First-principles data

MACE-MPA-0 (machine-learned potential) run on Mo1 O5 Re1 [Cc, #9], biaxial ε∥ = +2%, (100) plane finished: volume = 13 Å³/atom
PBEsol run on Ga6 Ir6 Mg1 [P6/mmm, #191] finished: volume = 16 Å³/atom
LDA run on Al2 Ga1 P3 [P3m1, #156] finished: volume = 20 Å³/atom
PBEsol run on ordered In₀.₆₂₅Ga₀.₃₇₅ [Pmmm, #47] finished: volume = 23 Å³/atom
MACE-MPA-0 (machine-learned potential) run on Al4 Co1 Cu2 Pt1 [Cmmm, #65], biaxial ε∥ = -1%, (100) plane (remark: doubtful: it relaxed to a cell whose proportions differ from the given one's by over 8%) finished: volume = 13 Å³/atom
PW91 run on PtPdNi2Si4 [Pm], +1% biaxial strain in the (010) plane finished: volume = 14 Å³/atom
GFN1-xTB (tight binding) run on Cu [Fm-3m], at 7.5 GPa finished: volume = 13 Å³/atom; vs experiment: Cu (Fm-3m) at ambient pressure: volume = 11.81 Å³/atom (diffraction)
r2SCAN run on Zn5S3Se2 [Cm], +2% uniaxial strain along [001] finished: volume = 21 Å³/atom
LDA run on Al4 Pt1 [C2/m, #12], at 10 gigapascals finished: volume = 14 Å³/atom
SevenNet-l3i5 (machine-learned potential) run on In3PAs2 [I-4m2], +1.5% biaxial strain in the (001) plane finished: volume = 29 Å³/atom
r2SCAN run on Ga2 Ge1 O7 Si1 [Cm, #8] finished: volume = 11 Å³/atom
Tersoff (force field) run on ordered Si₀.₅Ge₀.₅ [Ama2, #40], ε_[010] = +2%, uniaxial finished: volume = 21 Å³/atom
rigid-ion Morse (force field) run on Ba1 O6 Sr1 Zr2 [Imm2, #44], biaxial ε∥ = -2%, (010) plane finished: volume = 14 Å³/atom
PBEsol run on Al1 Nb1 Ru1 Ti1 [F4̄3m, #216], at 2.5 gigapascals finished: volume = 15 Å³/atom
MACE-MPA-0 (machine-learned potential) run on ordered GaAs₀.₆Sb₀.₄ [Cm, #8] finished: volume = 26 Å³/atom
rigid-ion Morse (force field) run on Ge1 O7 Sc2 Si1 [Cm, #8] finished: volume = 12 Å³/atom
SevenNet-0+D3(BJ) (machine-learned potential) run on Ba1 Cl1 Sb1 [Cc, #9], ε_[010] = +0.5%, uniaxial (remark: doubtful: it relaxed to a cell whose proportions differ from the given one's by over 8%) finished: volume = 37 Å³/atom
MACE-MPA-0 (machine-learned potential) run on O9 Pb3 Sn2 Ti1 [Pm, #6], biaxial ε∥ = +0.8%, (001) plane finished: volume = 14 Å³/atom
PBE run on O2 Ru1 S2 Sr2 [Imm2, #44] finished: volume = 19 Å³/atom
PBE run on N3 Ti1 Zr2 [C2/m, #12], ε_[010] = -1.6%, uniaxial finished: volume = 11 Å³/atom
PBE run on ordered Mg₀.₅Zn₀.₅O [R3̄m, #166], ε_[0001] = +4.5%, uniaxial finished: volume = 10 Å³/atom
PBE run on Mg2SnSiN4 [I-4], -0.75% biaxial strain in the (100) plane finished: volume = 12 Å³/atom
r2SCAN run on C40 VSi₂ [P6₄22, #181], ε_[112̄0] = -1.6%, uniaxial finished: volume = 12 Å³/atom; vs experiment: unstrained VSi2 (P6422): volume = 12.82 Å³/atom (diffraction)
PBEsol run on Co3 Cu3 Sb2 [P4̄m2, #115] finished: volume = 13 Å³/atom
PET-OMat-S (machine-learned potential) run on Au1 Cu1 In4 Sn4 [C2, #5], biaxial ε∥ = -0.75%, (001) plane finished: volume = 25 Å³/atom
r2SCAN run on Mg3 O7 Zn4 [Cm, #8], Cm atomic arrangement with 52% mixed pairs finished: volume = 12 Å³/atom
PET-MAD-S 1.6 (machine-learned potential) run on YGaSc2In2N6 [C2], at 2 GPa finished: volume = 12 Å³/atom
PBE run on La2YAl3O9 [P-3m1] finished: volume = 11 Å³/atom
PBEsol run on PdNi2 [P63/mmc] finished: volume = 12 Å³/atom
r2SCAN run on D022 TaAl₃, ε_[110] = +1%, uniaxial finished: volume = 16 Å³/atom; vs experiment: unstrained TaAl3 (I4/mmm): volume = 15.75 Å³/atom (293 K, diffraction)
r2SCAN run on Si4 Ta1 Ti1 W2 [Pmm2, #25] finished: volume = 15 Å³/atom
PBE run on Al1 As2 Ga2 Sb1 [Cm, #8] finished: volume = 26 Å³/atom